Simulation summary

La2WO6 [P212121], +1% uniaxial strain along [010] | SevenNet-0 (machine-learned potential) | volume 15.4 Å³ per atom; vs experiment: unstrained La2WO6 (Pmn21): volume = 15.04 Å³/atom (298 K, diffraction)
ordered Ta0.4Nb0.6P [Amm2] | PET-OMAD-S (machine-learned potential) | volume 15.5 Å³ per atom